Simulation summary

hybrid DFT (HSE06) predicts that YScPtPd (space group F-43m) (remark: without LO-TO splitting) has a highest phonon wavenumber at q = 0 (without LO–TO splitting) of 214 cm-1.

DFT (LDA) predicts that Sr<sub>2</sub>LaCu (space group P4mm) (remark: doubtful) has an average v<sub>F</sub> of 2.193 10⁵ m/s.

HSE03 gives MgCd<sub>3</sub>S<sub>3</sub>Se (space group P3m1) (at 3 GPa) a mean atomic volume of 24.5 Å³ per atom.

vdW-DF3-opt1 predicts that MgHN (space group Ama2) has a mean atomic volume of 9.5 Å³ per atom. Experimentally, MgHN (P6/m) has a volume of 11.87 Å³/atom (300 K, diffraction).

DFT (r2SCAN) predicts that Ag<sub>2</sub>InGaTe<sub>4</sub> (space group I-4) (at 4 GPa) has a mean atomic volume of 30.0 Å³ per atom.

PET-OMat-S (machine-learned potential) gives HfTiAsP (space group P63mc) a mean atomic volume of 17.6 Å³ per atom.

r2SCAN50 predicts that CsK3Au2Sb2 (space group Pm) (on the lattice of CsK3Au2As2) has a theoretical minimum vertical band gap of 3.469 eV.

DFT-PBEsol gives HgGaS2 (space group I4/mcm) a bulk modulus of 42 GPa.